{"formula": "Ag2MnPbSe4", "sg": "I-42m", "xc": "LDA", "calculated band gap [eV]": 0.00}
{"formula": "FrScO2", "sg": "P63/mmc", "xc": "HSE06", "calculated minimum direct band gap [eV]": 4.232, "direction-averaged hole mass mh (harmonic mean) [m₀]": 0.817, "shear modulus (VRH average) [GPa]": 50.21, "E_Hill [GPa]": 128.9, "single-crystal elastic constant C11 [GPa]": 221.3, "single-crystal elastic constant C12 [GPa]": 76.04}
{"formula": "O1-NiO2", "xc": "LDA (VWN)", "calculated band gap [eV]": 0.71}
{"formula": "Mn4Fe2Si5Ge", "sg": "Imm2", "xc": "SevenNet-0 (machine-learned potential)", "shear modulus (VRH average) [GPa]": 48.56, "E_Hill [GPa]": 134.1, "maximum zone-centre phonon frequency ω_max of the modelled cell [1/cm]": 438.2, "E_mix (ref. Mn2FeGe3 and Mn2FeSi3, both Cmmm) [meV/atom]": -9.449, "Hill-averaged Poisson ratio": 0.380, "longitudinal wave velocity of the polycrystalline aggregate [km/s]": 6.808}
{"formula": "ordered Ta0.5Nb0.5SiP", "sg": "P4mm", "xc": "PBEsol", "lowest zone-center optical phonon frequency (negative if imaginary) [1/cm]": 105.0, "ab-plane electron-phonon resistivity at 300 K [uOhm cm]": 43.88, "300 K lattice-scattering resistivity along c [uOhm cm]": 44.04, "λ": 0.271, "electron mean free path (EMFP) at 300 K [nm]": 8.446}
{"formula": "Al3GaAsSb3", "sg": "Pmm2", "xc": "r²SCAN", "volume per atom [A^3/atom]": 27.7}
{"formula": "Cs2HgClBr3", "sg": "Immm", "case": "-0.5% (100) biaxial strain", "xc": "PBEsol", "strain energy per atom [meV/atom]": 0.198, "mean in-plane stress σ∥ (positive = tensile) [GPa]": -0.172}
{"formula": "CaRu2SiGe", "sg": "I4mm", "case": "in the CaCo2SiGe lattice", "xc": "HSE06", "electronic DOS in a window of about ±0.2 eV centered on the Fermi energy [states/eV per atom]": 0.428}
{"formula": "ordered Zn0.75Hg0.25Se0.5S0.25Te0.25", "sg": "Pm", "xc": "HLE17", "me* [m₀]": 0.14}
{"formula": "AlIn3N2PAs", "sg": "P1", "case": "-1% [001] uniaxial strain", "xc": "r2SCAN+D3(BJ)-ATM", "volume per atom [A^3/atom]": 18.7}
{"formula": "SrZn2PbTeSe3", "sg": "Pm", "xc": "LDA", "formation energy per atom [eV/atom]": -0.80}
{"formula": "BaPd2Ga", "sg": "R-3m", "xc": "HSEsol", "electronic DOS in a window of about ±0.2 eV centered on the Fermi energy [states/eV per atom]": 0.358, "avg. Fermi velocity vF [10⁵ m/s]": 5.928}
{"formula": "GaAl3BAs5", "sg": "R3m", "xc": "r²SCAN", "a-axis length [Å]": 3.901, "lattice parameter c [Å]": 48.00, "mass density [g cm⁻³]": 4.222, "mean nearest-neighbor separation [Å]": 2.338}
{"formula": "Rb4ZnSb2", "sg": "R-3m", "xc": "B1WC", "calculated minimum direct band gap [eV]": 1.669}
{"formula": "MoRhCu", "sg": "Imm2", "xc": "PET-OMat-S (machine-learned potential)", "formation energy per atom [eV/atom]": -0.05}
{"formula": "WO3", "sg": "Pbcm", "xc": "HSE06", "calculated band gap [eV]": 2.66, "measured": "WO3 (phase not stated): band gap 2.8 eV (indirect, approximate)"}
{"formula": "Hf2TaAl", "sg": "P4/mmm", "xc": "PBEsol", "single-crystal elastic constant C13 [GPa]": 122.3, "single-crystal elastic constant C33 [GPa]": 156.7, "single-crystal elastic constant C44 [GPa]": 103.8, "Drude plasma energy ħω_p averaged over directions [eV]": 4.231, "in-plane Drude plasma frequency [eV]": 3.944, "c-axis unscreened plasma energy [eV]": 4.753}
{"formula": "La2Hf2O7", "sg": "C2/m", "xc": "LDA", "remark": "doubtful: it includes the strain energy of another functional's geometry", "formation energy per atom [eV/atom]": -3.73}
{"formula": "Li2BaCaAs2", "sg": "P-3m1", "xc": "HSE06", "calculated band gap [eV]": 1.23}
{"formula": "BaSrCaF6", "sg": "Imm2", "xc": "r²SCAN", "lowest zone-center optical phonon frequency (negative if imaginary) [1/cm]": 97.50, "mean high-frequency relative permittivity": 2.225, "directionally averaged long-wavelength refractive index": 1.492, "measured": "BaSrCaF6 (alloy, Fm-3m): refractive index 1.4527 (at 633 nm, prism refractometer)"}
{"formula": "ordered Al0.6Ga0.2In0.2N", "sg": "Imm2", "xc": "PBEsol", "lowest zone-center optical phonon frequency (negative if imaginary) [1/cm]": 77.95, "mean high-frequency relative permittivity": 6.540, "directionally averaged long-wavelength refractive index": 2.557}
{"formula": "Zn2Ga3AlO8", "sg": "R-3m", "xc": "PBEsol+D3(BJ)", "me* [m₀]": 0.26}
{"formula": "Y2Si", "sg": "I4/mcm", "xc": "HSE06", "remark": "doubtful: it includes the strain energy of another functional's geometry", "formation energy per atom [eV/atom]": -0.57}
{"formula": "Sr2OIBr", "sg": "Ima2", "case": "+0.75% (100) biaxial strain", "xc": "r²SCAN", "longest Br–neighbour distance in the first coordination sphere [Å]": 3.213}